DFT results

compound, space group, case, functional, remark, result, observed
ZrSnSSe3, P3m1, "P_S defect, 1/4 substitution", rev-vdW-DF2, doubtful: it includes the strain energy of another functional's geometry, energy of substitution 2.34 eV, -
palladium monosilicide (PdSi), Pmmn, -, vdW-DF, doubtful: it includes the strain energy of another functional's geometry, formation enthalpy -0.22 eV/atom, PdSi (Pnma): formation enthalpy = -54 kJ/mol
ordered Si2.5Sn0.25Ge0.25C2, P1, -, PBE, -, "DOS near EF (about ±0.4 eV) 0.094 states/eV per atom; E_mix (ref. Si5C4Ge and Si5C4Sn, both Cm) 1.927 meV per atom", -
TaWMo2Ge4Si4, Imm2, -, PBE, doubtful, "E_mix (ref. WMoGe2Si2 and TaMoGe2Si2, both Amm2) 4.931 meV per atom", -
Cd2PCl(11-20) surface, R3m, film thickness 8.6 Å, r2SCAN, -, surface energy σ 0.24 J/m^2, -
wurtzite Si0.5Ge0.5, P6_3mc, -, LDA, doubtful: it includes the strain energy of another functional's geometry, formation enthalpy 0.03 eV/atom, -
YP2, Pnma, -, PBEsol, -, formation enthalpy -1.04 eV/atom, -
ordered In0.5Ga0.5As0.5Sb0.5, R3m, "Se_As defect, 25% Se-doped", r2SCAN+D4, -, DOS near EF (about ±0.4 eV) 0.151 states/eV per atom, -
Mg2Zn2TeSe3, R3m, -, PW91, -, conduction-band effective mass 0.12 m_0, -
TiNiCu(110) surface, I4mm, film thickness 10.8 Å, EAM (force field), -, surface energy σ 1.62 J/m^2, -
ordered BiSbSe0.5Te2.5, -, 2D form, PBEsol, doubtful, conduction band minimum below the vacuum level 4.34 eV, -
CoNiB2(010) surface, Amm2, film thickness 4.4 Å, PBE, -, surface energy σ 2.83 J/m^2, -
2H-tin(IV) sulfide, P-3m1, "2D form, 5 monolayers", rev-vdW-DF2, -, conduction band minimum below the vacuum level 5.46 eV, "SnS2 (P-3m1): electron affinity = 4.16 eV (single crystal, 300 K, slight surface contamination, possible band bending, XPS and IPES)"
H6AlO4Cl, C2/c, "Se substituting for Cl, 1 in 4", PBEsol, -, M_tot per cell 1 Bohr magnetons; maximum site-projected spin moment 0.511 Bohr magnetons, -
vanadium mononitride (VN), -, "(11-20)-oriented film, film thickness ~8 Å", PBEsol, doubtful, E_vac − EF 4.15 eV, -
zinc-blende aluminum arsenide(110) surface, F-43m, film thickness 6.1 Å, HSE06, -, computed smallest direct gap 1.199 eV, bulk AlAs (F-43m): smallest direct gap = 3.0 eV (298 K)
ilmenite-type MnGeO3, R-3, -, PBEsol, -, maximum site-projected spin moment 3.955 Bohr magnetons, "ordered moment = 4.6 μB (for Mn, 4.2 K, time-of-flight neutron powder diffraction)"
Al3AsSb2, Cm, "V_Sb^× defect, 30 atoms/cell", PBE, -, computed width of the largest electronic gap close to EF 0.596 eV; computed HOMO-LUMO energy gap ΔEHL 0.000 eV, -
MnFeSSe, Pmm2, -, vdW-DF-cx, -, net magnetization 0.38 μ_B/atom, -
Al5GaN6, P31m, "Cd_Al defect (site 2 of 2), 20% Cd-doped", r2SCAN+rVV10, doubtful, M_tot per cell 1 Bohr magnetons, -
2H-tungsten disulphide, P6_3/mmc, "2D form, 5 monolayers", PBE0@PBE, -, ionization potential 5.73 eV, "WS2 (R3m): ionisation energy = 5.74 eV (film, 1 layer)"
TiIrSi2(001) surface, P2_1/m, film thickness 18.1 Å, PET-OMat-S (machine-learned potential), -, surface energy σ 1.83 J/m^2, -
willemite-II Si3N4, I-43d, "neutral N interstitial, 28-atom cell, N-rich", MACE-MPA-0 (machine-learned potential), -, defect formation energy 4.59 eV, -
Zn3S2Se, Cm, "V_S^× defect (site 1 of 2), biaxial ε∥ = +1.2% in (11-20) ({110} in cubic indices), 24 atoms/cell", PBE, -, "avg. 1NN radial relaxation around the defect (+ outward, − inward) -0.159 Å; maximum displacement of a host atom from its unrelaxed position 0.657 Å", -